Computed values

| Compound | Space group | Theory | Result | measured |
|---|---|---|---|---|
| tetragonal perovskite strontium hafnate | - | HSE06 | calculated least direct gap 5.78 eV; calculated band gap with spin-orbit coupling 5.64 eV | SrHfO3 (Pnma): band gap = 6.1 eV (film, spectroscopic ellipsometry); SrHfO3 (cubic perovskite, Pm-3m): band gap = 6.1 eV |
| Be2SnGeAs4 | I-4 | HSE06 | calculated least direct gap 1.62 eV | - |
| AgGaSnSe4 | I-4 | HSE06 | calculated least direct gap 1.83 eV | - |
| Ca4Y2Al7Cr2SiO24 | P1 | r2SCAN+U | calculated least direct gap 0.40 eV | - |
| YPaTe4 | R-3m | r2SCANh | calculated least direct gap 1.24 eV; calculated band gap with spin-orbit coupling 1.03 eV; density 6.86 g/cm³; energy above competing phases 186 meV/atom | - |
| Sc2TiO5 | Cmc21 | HSE06 | calculated least direct gap 5.03 eV | - |
| Ba9Nb2O(CN2)N8 | P-1 | HSE06 | calculated least direct gap 2.79 eV | - |
| Pb3O2Se | Cmcm | HSE06 | calculated least direct gap 1.57 eV | - |
| SnSbO2Cl | I4mm | HSE06+D3 | calculated least direct gap 2.18 eV; calculated band gap with spin-orbit coupling 2.07 eV; density 6.03 g/cm³; energy above competing phases 93 meV/atom | - |
| Zn2SiS4 | I-4 | r2SCANh | calculated least direct gap 4.01 eV; density 3.40 g/cm³; energy above competing phases 27 meV/atom | - |
| Zn2GeS4 | I-4 | HSE06 | calculated least direct gap 3.11 eV; calculated band gap with spin-orbit coupling 3.08 eV | - |
| Ag2HgSnTeSe3 | P1 | HSE06 | calculated least direct gap 0.43 eV | - |
| HgCd3Te4 | I-42m | HSE06 | calculated least direct gap 1.08 eV; calculated band gap with spin-orbit coupling 0.78 eV; density 6.16 g/cm³; energy above competing phases 4 meV/atom | Cd0.75Hg0.25Te (alloy, F-43m): optical gap = 1.03 eV (film, electrodeposited, annealed at 300 C, optical absorption) |
| Y4Al2O9 | P21/c | r2SCAN0 | calculated least direct gap 7.22 eV; density 4.57 g/cm³; energy above competing phases 22 meV/atom | density = 4.497 g/cm³ (ceramic, 99.5% dense, spark plasma sintered at 1800 C, Archimedes) |
| ZrSnO4 | P2/c | HSE06 | calculated least direct gap 5.40 eV | - |
| MgBe2P2 | P-3m1 | HSE06 | calculated least direct gap 3.52 eV; density 2.44 g/cm³; energy above competing phases -86 meV/atom | - |
| Sc2HfO5 | Pnma | HSE06 | calculated least direct gap 4.40 eV | - |
| Bi2OS2 | P4/nmm | HSE06 | calculated least direct gap 1.28 eV | optical gap = 0.99 eV (from a Tauc plot that assumes a direct transition, at an unstated temperature, by diffuse reflectance, on a powder) |
| ordered Mg0.75Zn0.25S | Pmn21 | HSE06 | calculated least direct gap 4.21 eV; density 2.51 g/cm³; energy above competing phases 16 meV/atom | - |
| Y3ScO6 | Ia-3 | HSE06 | calculated least direct gap 5.40 eV; calculated band gap with spin-orbit coupling 5.39 eV; density 4.81 g/cm³; energy above competing phases 28 meV/atom | - |
| Mg2AgAlPo4 | I-42m | HSE06 | calculated least direct gap 1.19 eV | - |
| Cu2CdGeTe2Se2 | C2 | HSE06 | calculated least direct gap 0.79 eV | - |
| PbCu2O2 | C2/c | HSE06 | calculated least direct gap 1.72 eV; calculated band gap with spin-orbit coupling 1.47 eV | band gap = 1.7 eV (powder, optical measurement) |
| CaI2 (calcium iodide) | P-3m1 | rev-vdW-DF2 | calculated least direct gap 4.07 eV | - |